YRhAuAg (Pmmm, No. 47) by HSE06 → wavenumber of the lowest-lying optical phonon at the Brillouin zone centre (negative if imaginary) 98.65 cm-1
RbLiZrF6 (P312, No. 149) by r²SCAN+rVV10 (remark: doubtful) → hole effective mass (harmonic mean over directions) 5.790 mₑ
MnHfF6 (R-3, No. 148) by PBEsol+SOC → maximum spin magnetic moment on a single atom 4.580 Bohr magnetons, maximum magnitude of the site-projected orbital moment 0.004 Bohr magnetons
Pb3SnO6 (R-3, No. 148), at 6 GPa by r2SCAN (remark: without LO-TO splitting) → ω_max(Γ) 719 cm-1
Ga3Sb2 (P-3m1, No. 164) by r2SCAN → atomic volume 25.3 Å3/atom
Mo3Ni2 (C2/m) by HSE06 (remark: without LO-TO splitting) → ω_max(Γ) 275 cm-1
BaFeO3 (Pm-3m), -1.5% biaxial strain in the (001) plane by PBEsol+DMFT → largest screened d-shell local moment in the paramagnetic phase 3.721 Bohr magnetons, highest instantaneous on-site magnetic moment of the d electrons 3.889 Bohr magnetons
Au5InF8 (I-4, No. 82), on the lattice of Ag5InF8 by HISS (remark: doubtful) → calculated direct gap Eg,dir 0.692 eV
SrIn2S4 (strontium indium sulfide) (I422, No. 97) by AM05 (remark: doubtful: it includes the strain energy of another functional's geometry) → enthalpy of formation -0.96 eV per atom
CaCdSe2 (R-3m, No. 166) by SevenNet-l3i5 (machine-learned potential) → modulus of rigidity (Hill average) 21.44 GPa, VRH Young's modulus 57.25 GPa, elastic stiffness c11 89.52 GPa, elastic stiffness c12 45.43 GPa, elastic stiffness c13 40.94 GPa, elastic stiffness c33 88.54 GPa
ordered HgBr1.5I0.5 (Cm, No. 8), at 0.5 GPa by HSE06+D3 → calculated band gap 2.89 eV
Hf2SnPtS8 (P3m1, No. 156) by HLE17 → hole effective mass (harmonic mean over directions) 3.309 mₑ
ordered Ta0.5Nb2.5Ru (I4/mmm, No. 139) by PET-OMat-S (machine-learned potential) → wavenumber of the lowest-lying optical phonon at the Brillouin zone centre (negative if imaginary) 119.9 cm-1
ordered SrS0.5Se0.5 (R-3m, No. 166) by r2SCAN → ρ_calc 4.064 g/cm³, average nearest-neighbor distance ⟨dNN⟩ 3.064 Å, lattice parameter along the a axis 4.355 Å, c-axis lattice parameter 21.36 Å, d_min(Sr–any atom) 3.047 Å
PbFCl-type SrFBr by HSE06 → atomic volume 22.2 Å3/atom
Zr2PdPt3Al2 (P3m1) by r2SCAN → electron-phonon resistivity at 300 K 31.0 micro-ohm cm
ZnCd2S3 (Cmc21) by LDA → atomic volume 22.3 Å3/atom
AgNO3 (silver nitrate) (R-3c, No. 167) by GW (G0W0 from HSE06) → calculated direct gap Eg,dir 5.675 eV
SeOF2 (seleninyl fluoride) (P21/m, No. 11) by vdW-DF3-opt1 → atomic volume 15.3 Å3/atom; vs measured: SeOF2 (Pca21): volume = 16.44 Å³/atom (diffraction)
Ti2Zn2Sn (Cmmm, No. 65) by PET-OMat-S (machine-learned potential) → wavenumber of the lowest-lying optical phonon at the Brillouin zone centre (negative if imaginary) 76.08 cm-1
CaH4S2Br2 (C2/m, No. 12) by MACE-MPA-0+D3(BJ) (machine-learned potential) → wavenumber of the lowest-lying optical phonon at the Brillouin zone centre (negative if imaginary) -133.3 cm-1
AgC2N3 (silver dicyanamide) (Pnma, No. 62), -2% uniaxial strain along [001] by HSE06 → calculated direct gap Eg,dir 5.207 eV
zinc-blende ZnO by PBEsol+D3(BJ) → atomic volume 11.6 Å3/atom; vs measured: ZnO (P63mc): volume = 11.90 Å³/atom (293 K, diffraction)
BaSi4O9 (C2) by r2SCAN → calculated direct gap Eg,dir 5.093 eV
NiGaAl (F-43m, No. 216), on the lattice of CuGaAl by r²SCAN+rVV10 → density of states within about 0.2 eV of the Fermi energy 0.417 states/eV per atom, ⟨vF⟩ 9.478 10⁵ m/s, maximum spin magnetic moment on a single atom 0.000 Bohr magnetons
Ag2HgGeS3Se (Cm, No. 8) by PBEsol → atomic volume 23.2 Å3/atom
YAu2Tl (Fm-3m, No. 225) by PBEsol → elastic stiffness c44 36.56 GPa, Voigt-Reuss-Hill Poisson ratio ν_VRH 0.403
AgCuZn4 (P4/mmm, No. 123) by r²SCAN+D3(BJ) → enthalpy of formation 0.14 eV per atom
AgBO2 (silver metaborate) (I-42d, No. 122) by r²SCAN+D4 (remark: doubtful) → hole effective mass (harmonic mean over directions) 2.311 mₑ
Nb5Pt3 (Cmmm, No. 65) by PET-MAD-S 1.6 (machine-learned potential) (remark: doubtful: it relaxed to a cell whose proportions differ from the given one's by over 8%) → modulus of rigidity (Hill average) 56.49 GPa, VRH Young's modulus 154.0 GPa, Voigt-Reuss-Hill Poisson ratio ν_VRH 0.363, longitudinal sound velocity vl (polycrystalline) 4.505 km/s, transverse elastic wave velocity in the polycrystal 2.091 km/s, θD from elastic constants 273.4 K
Na2TiF6 (sodium hexafluorotitanate) (P-31m, No. 162) by PBEsol → elastic stiffness c33 76.96 GPa, elastic stiffness c44 31.21 GPa, Voigt-Reuss-Hill Poisson ratio ν_VRH 0.268, longitudinal sound velocity vl (polycrystalline) 5.096 km/s, transverse elastic wave velocity in the polycrystal 2.871 km/s, θD from elastic constants 404.4 K
Sr2PtAu3 (R-3m, No. 166) by HSE06 → calculated band gap 0.00 eV